Computed values

[HSE06] La3LuSe6 in Pnnm: calculated minimum direct band gap = 1.06 eV; vs experiment: band gap 1.26 eV (powder, diffuse reflectance)
[vdW-DF-cx] NiNb2O6 in Pbcn: formation energy from the elements = -2.32 eV per atom
[r2SCAN+rVV10] Pb in Fm-3m: average volume per atom = 30.5 Å3/atom; vs experiment: volume 30.32 Å³/atom (diffraction)
[BEEF-vdW] monazite-type strontium chromate: average volume per atom = 15.3 Å3/atom; vs experiment: volume 14.26 Å³/atom (diffraction)